Computed values

Within DFT-PBEsol, RhPt7 (Fm-3m, cubic) (keeping the RhLi7 lattice) is found to have a density of states within about 0.2 eV of the Fermi level of 1.934 states/eV per atom.
Within DFT-PBEsol, Ba2LaAcO4I2 (Pm, monoclinic) (ordered Amm2 structure with 53% unlike-atom pairs) is found to have a volume of 25.6 Å³ per atom.
PdTe2Br6 (P-1, triclinic) (at a pressure of 6 GPa) was studied in r²SCANh, where its calculated smallest direct gap equals 1.702 eV.
Within DFT-HSE06, Au2InBS4 (I-4, tetragonal) (keeping the Ag2InBS4 lattice) is found to have a calculated smallest direct gap of 1.334 eV.
MnAu8Cu2 (C2/m) (+1.5% biaxial strain in the (100) plane) was studied in HSEsol, where its density of states within about 0.4 eV of the Fermi level equals 0.245 states/eV per atom, its spin polarisation near the Fermi level equals -1.62 % and its largest spin moment on one atom equals 4.477 μB.
Ge2HfSiO8 (Pmmm, orthorhombic) was studied in DD-r²SCANH, where its calculated smallest direct gap equals 4.499 eV.
Mn4CuGaC2 (P-6m2, hexagonal) was studied in BEEF-vdW, where its net moment equals 1.10 μB per atom.
Within AM05, ordered TiGa0.5Al1.5 (R-3m, rhombohedral) is found to have an energy of formation of -0.36 eV per atom.
titanium tritelluride (P21/m, monoclinic) (+3% axial strain along [100] at fixed cross-section) was studied in r²SCAN+D3(BJ), where its calculated band gap equals 0.00 eV.
KTlI2 (R-3m, rhombohedral) (at a pressure of 2 GPa) was studied in DD-RSH-CAM, where its calculated band gap equals 4.35 eV.
Pd9AgBi2 (P4/mmm, tetragonal) (at a pressure of 4 GPa) was studied in DFT-HSE06, where its volume equals 16.1 Å³ per atom.
Within MACE-MPA-0 (machine-learned potential), CoNi4Ru2Al4 (P3m1, trigonal) is found to have a volume of 13.0 Å³ per atom.
Experimentally, ZrMo2 (Fd-3m) has a longitudinal speed of sound of 5733 m/s (C15 Laves, polycrystal, sample with 5% Mo, 0.7% porosity, ultrasonic pulse-echo) and a transverse speed of sound of 2.762 km/s (polycrystal, 99.3% dense, ultrasonic). ZrMo2 Laves phase was studied in DFT-r2SCAN, where its Poisson's ratio (Hill average) equals 0.362, its longitudinal speed of sound in a polycrystal equals 5.688 km/s, its transverse speed of sound in a polycrystal equals 2.647 km/s and its elastic Debye temperature equals 336.8 K.
Within DFT-PBEsol, Fe2Mo (P63/mmc, hexagonal) (+1.5% (11-20) biaxial strain) (remark: doubtful) is found to have a net moment of 0.41 μB per atom.
Within SevenNet-l3i5 (machine-learned potential), Ba2Mg2Sb2O (I4/mmm, tetragonal) is found to have a bulk modulus of 42 GPa.
Within DFT-r2SCAN, NaRhS2 (P-3m1, trigonal) is found to have an energy of formation of -0.96 eV per atom.
TaNb2Co2Al7 (Cm) (-0.75% uniaxial strain along [010]) was studied in DFT-r2SCAN, where its volume equals 14.8 Å³ per atom.
W2TiTe6 (P-6m2, hexagonal) was studied in optB86b-vdW (remark: doubtful: it includes the strain energy of another functional's geometry), where its energy of formation equals -0.21 eV per atom.
Sc2MnRh3 (P-3m1, trigonal) was studied in DFT-r2SCAN, where its density of states within about 0.2 eV of the Fermi level equals 0.268 states/eV per atom, its spin polarisation near the Fermi level equals 3.81 % and its largest spin moment on one atom equals 4.036 μB.
CaTiBr5 (C2/c, monoclinic) was studied in r²SCAN+D3(BJ) (remark: doubtful), where its hole mass (harmonic mean over directions) equals 4.583 m_e.
Within MACE-MPA-0 (machine-learned potential), SrCd2Sb2 (P-3m1, trigonal) is found to have an energy of formation of -0.52 eV per atom.
Within DFT-PBEsol, MnGeF4 (C2/c, monoclinic) is found to have a lattice constant a of 7.183 Å, a lattice constant b of 11.05 Å, a lattice constant c of 5.280 Å, a density of 4.243 g/cm³, a mean distance to the nearest neighbour of 2.105 Å and a β of the conventional cell of 130.5 °.
Sr2Pt (R-3m, rhombohedral) was studied in DFT-PBEsol, where its volume equals 36.8 Å³ per atom.
Within optPBE-vdW, Sc7V2Te2 (Imm2) is found to have a net moment of 0.37 μB per atom.